DFT results

(101)-oriented tetragonal CsAuI3 perovskite surface, a half-occupied layer of Cs termination above I, from the bulk band edges by HSE -> electron affinity (EA) 4.9 eV
tetragonal potassium silver selenide (KAgSe) (P4/nmm), (100) slab, a half-occupied layer of KAgSe termination above KAgSe, from the bulk band edges by r2SCAN+rVV10 -> electron affinity (EA) 3.2 eV
tetragonal barium titanium oxide (Ba3TiO5) (I4/mcm), (112) slab, a half-occupied layer of Ba termination above O, from the bulk band edges by HSE -> electron affinity (EA) -0.9 eV
(001)-oriented tetragonal Ge2 Si1 Sn1 surface (I-42d), SnSi termination above 2 Ge, from the bulk band edges by HSE -> electron affinity (EA) 3.6 eV
(001)-oriented monoclinic O2 Si1 surface (P21/c), O termination above SiO, from the bulk band edges by HSE -> electron affinity (EA) 1.0 eV; vs expt.: O2 Si1 (amorphous): electron affinity = 0.9 eV (300 K, approximate)
(0001)-oriented rhombohedral As2 Ge1 Te4 surface (R-3m), Te termination above As, from the bulk band edges by r2SCAN+rVV10 -> electron affinity (EA) 4.3 eV
Pr2Mn3Sb4S12 (P-1), (001) surface, ending in Mn over S (out of SbS) and SbS, from the bulk band edges by r²SCAN (remark: 4f levels left out) -> electron affinity (EA) 3.3 eV
rhombohedral yttrium scandium oxide (Y3ScO6) (R-3), (21-34) slab, YO termination above YO and O, from the bulk band edges by HSE -> electron affinity (EA) 0.0 eV
Cd2BeO3 (Cmc21), (100) surface, ending in O over Cd, from the bulk band edges by r²SCAN -> electron affinity (EA) 4.5 eV
Ag2GaAlSe4 (I-4), (110) surface, ending in Se over AgAl, from the bulk band edges by r2SCAN+rVV10 -> electron affinity (EA) 4.5 eV
(100)-oriented high-BaSi2O5 surface, a half-occupied layer of O termination above a half-occupied layer of SiO, a half-occupied layer of SiO, a half-occupied layer of O and O, from the bulk band edges by r²SCAN -> electron affinity (EA) 2.2 eV
LaNiSb (F-43m), (111) surface, ending in half a plane of La over Ni, from the bulk band edges by HSE -> electron affinity (EA) 1.3 eV
(001)-oriented monoclinic Ba2 Se5 Te1 surface (Cm), 2 Se termination above Ba, from the bulk band edges by r2SCAN+rVV10 -> electron affinity (EA) 4.0 eV
(110)-oriented zinc-blende ZnSe surface, ZnSe termination above ZnSe, from the bulk band edges by HSE -> electron affinity (EA) 3.9 eV; vs expt.: electron affinity = 4.12 eV ((110) face, photoemission ionisation energy minus band gap)
(001)-oriented monoclinic H1 Na1 O1 surface (P21/m), H termination above O, from the bulk band edges by r2SCAN+rVV10 -> electron affinity (EA) 0.0 eV
Nb2RuPtSn2 (I-42d), (101) surface, ending in Pt over NbSn and Ru, from the bulk band edges by r²SCAN -> electron affinity (EA) 4.0 eV